DFT results

| Compound | Symmetry | Case | Functional | Average volume per atom [Å³/atom] | observed |
|---|---|---|---|---|---|
| Cr₃GaO | Pm3̄m | P = 5 GPa | SevenNet-l3i5 (machine-learned potential) | 9.9 | - |
| RbBiF6 | R-3 | - | SevenNet-l3i5 (machine-learned potential) | 18.8 | volume = 16.93 Å³/atom (diffraction) |